Calculated properties

gold copper oxide AuCuO<sub>4</sub> (Amm2), at 1 GPa | PBE+D3(BJ) (remark: doubtful) | unit cell dimension b 2.992 Å | mean nearest-neighbour distance 1.976 Å | shortest Au–neighbor distance in the first coordination shell 2.027 Å | maximum distance from Au to its first-shell neighbors 2.029 Å
Mn<sub>3</sub>AgZn<sub>2</sub> intermetallic (Cmmm) | PBEsol (remark: doubtful) | unit cell dimension b 11.55 Å
epsilon-Bi2O3 (Pccn), +1% biaxial strain in the (100) plane | PBEsol | unit cell dimension b 12.76 Å | c-axis lattice parameter 5.651 Å | theoretical density 8.793 g/cm3 | mean nearest-neighbour distance 2.130 Å | shortest Bi–neighbor distance in the first coordination shell 2.111 Å | maximum distance from Bi to its first-shell neighbors 2.551 Å; vs experiment: Bi2O3 (Pccn): a = 4.955, b = 12.73, c = 5.585 Å (293 K, diffraction, on the paper's own axes); unstrained Bi2O3 (bismite, P21/c): density 9.37 g/cm³
HfZrN (Cmmm) | PBE (remark: doubtful) | unit cell dimension b 7.686 Å